Calculated properties

GGA-PBEsol gives WCo3 [R-3m] a volume per atom of 11.2 Å³ per atom. In experiments on WCo3 (P63/mmc), the volume is 11.69 Å³/atom (diffraction).
r²SCAN predicts that V4Co5Bi5 [I-4] has a calculated electronic band gap of 0.81 eV.
HSE06 predicts that ordered BAl1.5In0.5N3 [P1] has an onset of the high-absorption region (α ≥ 10/μm) of 4.912 eV, an optical reflectivity at a wavelength of 589 nm of 15.24 %, an index of refraction at 589 nm of 2.281, an optical extinction coefficient at a wavelength of 589 nm of 0.000, an index of refraction at 193 nm of 2.761 and an optical extinction coefficient at a wavelength of 193 nm of 0.698.
HSE06@PBE gives rubidium hexachlorostannate [Fm-3m] (on the lattice of K2SnCl6) a calculated electronic band gap of 3.79 eV. Measurements on unstrained Rb2SnCl6 (Fm-3m) find an optical gap of 4.42 eV (powder, diffuse reflectance).
r2SCAN+D3(BJ) gives C10H8Cl2AgI2N2 [P-1] (remark: doubtful) a longest Cl–neighbour distance in the first coordination sphere of 2.835 Å.
r²SCAN gives ferric sulfide [P-31c] (remark: doubtful) a volume per atom of 14.7 Å³ per atom.
r²SCAN predicts that La6CuAuAl6Si4 [P-62m] has a volume per atom of 22.4 Å³ per atom.
HSE06 predicts that ordered K0.5Rb0.5SeO4F [P1] (-1% biaxial strain in the (010) plane) has a volume per atom of 17.6 Å³ per atom.
GGA-PBEsol predicts that cerium disilicide [I4_1/amd] has a frequency of the lowest Γ-point optical mode (negative values denote imaginary frequencies) of 115.0 cm-1.
PET-OMat-S (machine-learned potential) predicts that TaTi2 [Fd-3m] (remark: without LO-TO splitting) has a maximum zone-center phonon frequency (no LO-TO splitting) of 353 cm-1.
r2SCAN+SOC gives Hf2IrGa3 [R-3m] a mean density of states in a window of roughly ±0.2 eV centred on E_F of 0.458 states/eV per atom.
MACE-MPA-0+D3(BJ) (machine-learned potential) predicts that Ba2Pd2SeS3 [C2] has a Voigt–Reuss–Hill shear modulus of 17.37 GPa, a VRH-averaged elastic modulus E of 46.24 GPa, a frequency of the highest optical mode at Γ in the computed cell of 323.0 cm-1, an energy difference ΔE with respect to the Pm ordered configuration of -0.765 meV/atom, a polycrystalline Poisson's ratio ν (Hill average) of 0.331 and a longitudinal sound velocity v_l (polycrystalline) of 3.564 km/s.
SCAN0 predicts that ordered YAgHf0.5Zr0.5S4 [C2/m] has a calculated electronic band gap of 2.48 eV.
GGA-PBEsol gives Pb6SnSSe6 [R3m] a lattice parameter a of 4.279 Å, a lattice parameter c of 73.40 Å, a density of 7.996 g/cm3 and a mean NN distance of 3.015 Å.
PBEsol+SOC predicts that AuInSTe [R3m] (remark: doubtful: it includes the strain energy of another functional's geometry) has a heat of formation of -0.15 eV/atom.
r²SCAN gives Nb5Cr [P4/mmm] a density of 8.476 g/cm3, a mean NN distance of 2.767 Å, a lattice parameter a of 3.211 Å, a lattice parameter c of 9.818 Å and a ⟨d⟩ from the Cr site to its 8 NNs of 2.717 Å.